crystal; symmetry; case; theory; remark; result; experiment
MgSnF₆; R-3; -; DFT-LDA; -; "average high-frequency dielectric constant 2.128; polarization-averaged long-wavelength refractive index 1.459; linear birefringence (e-ray index minus o-ray index) 0.004"; -
Ga2SnTe4; C2/m; -; TM; doubtful: it includes the strain energy of another functional's geometry; enthalpy of formation -0.21 eV per atom; -
Rb₂GeF₂Cl₄; C2/m; -; r2SCAN meta-GGA; -; enthalpy of formation -2.07 eV per atom; -
ZrSe; Cmcm; -; r2SCAN meta-GGA; -; mean atomic volume 20.0 Å³ per atom; -
GaAlTe₃; R3c; -; PET-OMAD-S (machine-learned potential); without LO-TO splitting; top zone-centre optical mode 255 1/cm; -
pyrite-type PtO₂; -; -; rSCAN; doubtful: the gap is so narrow that the bands may be crossed or inverted; calculated E_gap 0.05 eV; PtO2 (P-3m1): band gap 1.8 eV (nanostructure, quoted from Jin et al.)
Ti2ZnN; R-3m; -; PBEsol+DMFT; -; "highest long-lived on-site d-electron moment in the paramagnetic (PM) phase 0.126 μ_B; maximum equal-time d-shell moment 1.577 μ_B; quasiparticle mass enhancement 1.188"; -
SrZnAsI; R-3m; -; HSE06+D3(BJ); -; calculated E_gap 1.36 eV; -
ZrTiNb₂N₄; Pmmm; -; r2SCAN meta-GGA; -; density of electronic states g(E) within roughly 0.2 eV on either side of the Fermi level 0.450 states/eV per atom; -
SrTiSb; I4/mmm; -0.5% biaxial strain in the (110) plane; HSE06 hybrid DFT; -; mean atomic volume 27.4 Å³ per atom; -
BaSr₃O₄; Pm-3m; (001) in-plane biaxial strain of +2%; rigid-ion Morse (force field); -; "E(ε) − E(0) 7.174 meV atom⁻¹; direction-averaged in-plane stress σip (positive for tension) 3.006 GPa"; -
BeZn₄SeTe₄; Imm2; +1.5% equibiaxial strain in (100), other strain components zero; HSEsol; -; calculated direct band gap 2.109 eV; -
Ta₂Nb₂CN; P3m1; (0001) in-plane biaxial strain of -2%; PET-MAD-S 1.6 (machine-learned potential); without LO-TO splitting; top zone-centre optical mode 603 1/cm; -
HfNb₂; Cmcm; -; PET-MAD-S 1.6 (machine-learned potential); without LO-TO splitting; top zone-centre optical mode 199 1/cm; -
In3Al2P2Sb3; R3m; +3% biaxial strain in the (0001) plane; SevenNet-0 (machine-learned potential); -; mean atomic volume 30.9 Å³ per atom; -
CuHSe; P-1; -; rVV10; -; enthalpy of formation -0.01 eV per atom; -